Simulation summary

formula; space group; system; theory; remark; result; observed
orthorhombic Ni4PtCoMn2; Pmm2, #25; -; LDA; doubtful: it includes the strain energy of another functional's geometry; formation energy -0.04 eV per atom; -
trigonal Ta2HfC2Si; P-3m1, #164; 5 GPa; MACE-MPA-0 (machine-learned potential); -; volume 13.3 Å³ per atom; -
tetragonal AlBN2; P-4m2, #115; -; GW (G0W0@PBE); -; computed band gap 4.52 eV; -
Ba2AsTaO6; Pmm2; -; MACE-MPA-0 (machine-learned potential); -; lowest optical phonon at the zone centre (negative if imaginary) -339.1 cm⁻¹; -
hexagonal Na6PBi; P-6m2, #187; -; WC; -; volume 27.3 Å³ per atom; -
LiAgCl2; R-3m; -2% uniaxial strain along [0001]; PBEsol; -; "hole mass (harmonic mean over directions) 0.976 m_e; energy relative to the unstrained cell 0.773 meV/atom; uniaxial stress, positive in tension -0.640 GPa"; -
hexagonal BiLi3; P6_3/mmc, #194; +2.4% strain along the [11-20] axis, no transverse cell relaxation; vdW-DF-C09; -; computed smallest direct gap 0.730 eV; -
cubic Ru2NbTi; Fm-3m, #225; -; PET-OMAD-S (machine-learned potential); -; "shear modulus (Hill average) 71.28 GPa; Young's modulus (Hill average) 193.4 GPa; elastic constant C11 305.7 GPa; elastic constant C12 184.2 GPa; elastic constant C44 79.30 GPa; Poisson's ratio (Hill average) 0.356"; -
tetragonal NiCaPCl; I-4m2, #119; -; PBE; -; volume 20.5 Å³ per atom; -
cubic BN; Fm-3m, #225; -; LDA; -; energy relative to the P63/mmc structure 1645 meV/atom; -
ZnTiWO6; Cm; +2% uniaxial strain along [100]; PET-OMat-S+D3(BJ) (machine-learned potential); -; "energy relative to the unstrained cell 2.170 meV/atom; uniaxial stress, positive in tension 2.892 GPa"; -
orthorhombic PtSi; Pnma, #62; -3.6% equibiaxial strain in (001), other strain components zero; PBE; -; "mean distance to the nearest neighbour 2.411 Å; shortest distance from Si to its first shell of neighbours 2.411 Å; longest distance from Si to its first shell of neighbours 2.752 Å"; -
InGaSbAs; R3m; -; PBE; -; density of states within about 0.2 eV of the Fermi level 0.057 states/eV per atom; -
GaScO3; Cm; -; PBEsol; -; computed smallest direct gap 2.867 eV; -
Ta4SeTe; -; sheet, +0.75% uniaxial strain in its plane, at right angles to a shortest lattice vector; PBE; -; "energy relative to the unstrained cell 0.387 meV/atom; uniaxial stress, positive in tension 1.031 N/m"; -
anti-CdI2-type Ta2C; -; biaxially strained by -1.2% in the (0001) plane; LDA; doubtful; mean Fermi velocity 3.835 10⁵ m/s; -
monoclinic V3WO8; C2/m, #12; -; PBEsol; -; volume 10.1 Å³ per atom; -
wurtzite LiI; -; biaxially strained by -0.75% in the (0001) plane; PBE+D3; -; computed smallest direct gap 4.523 eV; LiI (P63mc): optical gap 6.12 eV (film, exciton spectrum)
Nb4AlC3; P63/mmc; +0.75% uniaxial strain along [1-100]; PBEsol; -; "lattice constant a 3.136 Å; lattice constant c 24.07 Å; density 7.072 g/cm³; mean distance to the nearest neighbour 2.267 Å; shortest distance from C to its first shell of neighbours 2.149 Å; longest distance from C to its first shell of neighbours 2.245 Å"; "unstrained Nb4AlC3 (413 MAX phase, P63/mmc): density 7 g/cm³; unstrained Nb4AlC3 (P63/mmc): a = 3.13, c = 24.12 Å"
tetragonal FeTiLa2O6; P4/mmm, #123; -; PBEsol; -; net magnetic moment 0.30 μB per atom; -
double perovskite ReSr2LiO6; Fm-3m, #225; -; PET-MAD-S 1.6 (machine-learned potential); -; volume 12.1 Å³ per atom; -
rhombohedral MgGaScO4; R3m, #160; +4.5% equibiaxial strain in (10-10), other strain components zero; PBE; -; "energy relative to the unstrained cell 44.57 meV/atom; mean in-plane stress, positive in tension 12.73 GPa"; -
hexagonal HgAuNa; P-6m2, #187; -; RPBE; -; "elastic constant C13 24.98 GPa; elastic constant C33 23.63 GPa; elastic constant C44 11.15 GPa; Poisson's ratio (Hill average) 0.338; longitudinal speed of sound in a polycrystal 2.302 km/s; transverse speed of sound in a polycrystal 1.139 km/s"; -
orthorhombic B4NP2As; Amm2, #38; 8 GPa; PET-MAD-S 1.6 (machine-learned potential); -; volume 10.3 Å³ per atom; -
rhombohedral ordered Zr0.5Ti0.5N; R-3m, #166; biaxially strained by +0.8% in the (0001) plane; PET-MAD-S 1.6 (machine-learned potential); -; volume 10.9 Å³ per atom; -
MgZn7O8; Cm; -; rigid-ion Morse (force field); -; volume 11.7 Å³ per atom; -
YScN2; P4/mmm; -; PET-MAD-S 1.6 (machine-learned potential); -; "shear modulus (Hill average) 135.8 GPa; Young's modulus (Hill average) 318.2 GPa; elastic constant C11 338.7 GPa; elastic constant C12 75.00 GPa; elastic constant C13 70.04 GPa; elastic constant C33 346.9 GPa"; -
InGaAsBi; R3m; -; r2SCAN+SOC; -; volume 30.3 Å³ per atom; -
trigonal ordered AlSe0.75S0.25; P3m1, #156; +0.5% [11-20] uniaxial strain; PBE+D3(BJ); -; mean transverse strain -0.112 %; -
tetragonal ordered InP0.5As0.5; P-4m2, #115; +2% [001] uniaxial strain; GFN1-xTB (tight binding); -; volume 27.4 Å³ per atom; -
orthorhombic ordered NaCl0.6Br0.4; Immm, #71; -; PBEsol; -; mean electron effective mass 0.35 electron masses; -
trigonal Mg4As2O9; P-3c1, #165; using the Mg4Ta2O9 cell parameters; PBE; -; computed band gap 2.44 eV; -